Simulation summary

FePd₂Cu [P4/mmm] by DFT (r2SCAN) => net moment 0.96 μB per atom
LiLa₂AuO₂TeS [Pmm2], (1+1) SL by DFT (r2SCAN) => hole mass (harmonic mean over directions) 0.472 m_e
FeCoNiPt [Pm], (2+2) SL by DFT (PBEsol) => mean distance from Ni to its 12 nearest neighbours 2.532 Å, mean distance from Pt to its 12 nearest neighbours 2.616 Å
YInCO [P63mc] by DFT (LDA) (remark: doubtful: it includes the strain energy of another functional's geometry) => energy of formation -1.29 eV per atom
Li₄CaPbP₂H₂ [C2/m], (2+2) SL by r2SCAN-L => density of states within about 0.4 eV of the Fermi level 0.093 states/eV per atom
MnWO₄ [P2/c] by mTASK (remark: not the ground state) => largest spin moment on one atom 4.662 μB [expt.: ordered moment 4.6 μB (for Mn, at a low temperature, by neutron powder diffraction, on a polycrystal)]
HfTaSi [Pnma] by DFT (r2SCAN) => volume 17.5 Å³ per atom
LaPdGe₂ [Cmcm] by MACE-MPA-0 (machine-learned potential) => volume 21.5 Å³ per atom